First-principles data

WMnFeGa (P4222)
functional: DFT (r2SCAN)
density of states within about 0.4 eV of the Fermi level: 0.408 states/eV per atom

silver thallium gallium sulfide Ag3TlGa2S6 (#82), in the Ag3TlGa2Se6 lattice
functional: PET-OMAD-S (machine-learned potential)
shear modulus (Hill average): 19.40 GPa
Young's modulus (Hill average): 47.83 GPa
elastic constant C11: 47.45 GPa
elastic constant C12: 19.62 GPa
elastic constant C13: 21.75 GPa
elastic constant C33: 47.57 GPa

C18H10Cl2O2Se2 (#2)
functional: rVV10
volume: 11 Å³/atom

VNi5As (P4/mmm)
functional: hybrid DFT (HSE06)
density of states within about 0.2 eV of the Fermi level: 0.256 states/eV per atom
spin polarisation near the Fermi level: 50.29 %
largest spin moment on one atom: 1.667 μB

calcium copper cadmium phosphide Ca3Cu2Cd2P4 (#164), in the Ca3Cu2Zn2P4 lattice
functional: PET-OMAD-S (machine-learned potential)
elastic constant C44: 51.47 GPa
Poisson's ratio (Hill average): 0.267
longitudinal speed of sound in a polycrystal: 5.706 km/s
transverse speed of sound in a polycrystal: 3.217 km/s
elastic Debye temperature: 405.7 K

AsLaPd2Sb (#129)
functional: DFT (r2SCAN)
calculated band gap: 0.0 eV

C8H8Fe2N8O4S2 (#2)
functional: PET-OMat-S+D3(BJ) (machine-learned potential)
volume: 13 Å³/atom
experiment: volume 12.20 Å³/atom (183 K, diffraction)

Y4HfZr3O14 (R-3m), -3% biaxial strain in the (0001) plane
functional: DFT (r2SCAN)
strain normal to the (0001) plane: 2.361 %

potassium titanium nitride K2TiN2 (#164), +2.4% isotropic strain within the (0001) plane
functional: DFT (r2SCAN)
strain normal to the (0001) plane: -0.413 %

strontium tin sulfide SrSnS3 (#63)
functional: DFT (r2SCAN)
lattice constant a: 3.822 Å
lattice constant b: 12.69 Å
lattice constant c: 9.529 Å
density: 4.347 g/cm³
mean distance to the nearest neighbour: 2.652 Å

Hf6CoGa2 (P-62m), at 8 GPa
functional: DFT (LDA)
density of states within about 0.2 eV of the Fermi level: 1.013 states/eV per atom

FNaPbSe (#129)
functional: DFT (PBEsol)
remark: without LO-TO splitting
highest zone-center phonon frequency: 285 cm-1

beryllium calcium oxide BeCaO2 (#122), +1% isotropic strain within the (001) plane
functional: hybrid DFT (HSE06)
volume: 10 Å³/atom

cubic double perovskite barium ferromolybdate
functional: mBEEF
remark: doubtful: it includes the strain energy of another functional's geometry
formation energy: -2.6 eV/atom

Mn2AlSi (I4/mmm), spins alternating (100) planes
functional: DFT (r2SCAN)
volume: 13 Å³/atom

potassium aluminum telluride KAlTe2 (#140)
functional: PBEsol+D3
remark: doubtful: it includes the strain energy of another functional's geometry
energy relative to the C2/c structure: -48.16 meV/atom

barium lead gold arsenide BaPbAu2As2 (#164), +0.8% isotropic strain within the (11-20) plane
functional: DFT (r2SCAN)
volume: 26 Å³/atom

Pt4STe9Zr (#8), in the Hf4ZrSTe9 lattice
functional: r2SCAN+rVV10
density of states within about 0.4 eV of the Fermi level: 0.246 states/eV per atom

Ag-In-Bi compound AgInBi (#160)
functional: DFT (PBEsol)
volume: 24 Å³/atom

Pt-Cu compound Pt5Cu7 (#65)
functional: hybrid DFT (HSE06)
calculated band gap: 0.0 eV

Mn-Co-Ga compound MnCo2Ga3 (#123)
functional: rSCAN
remark: doubtful: it includes the strain energy of another functional's geometry
formation energy: -0.2 eV/atom

Mg-Ga-Sn compound Mg3GaSn4 (#47), +1% isotropic strain within the (001) plane
functional: DFT (r2SCAN)
volume: 23 Å³/atom

Cs-Ni-Bi compound Cs2NiBi2 (#63)
functional: PET-OMat-S (machine-learned potential)
lowest optical phonon at the zone centre (negative if imaginary): 21.65 cm⁻¹

Ca-Mg-Zn compound Ca8Mg5Zn (#65)
functional: DFT (LDA)
density of states within about 0.4 eV of the Fermi level: 0.797 states/eV per atom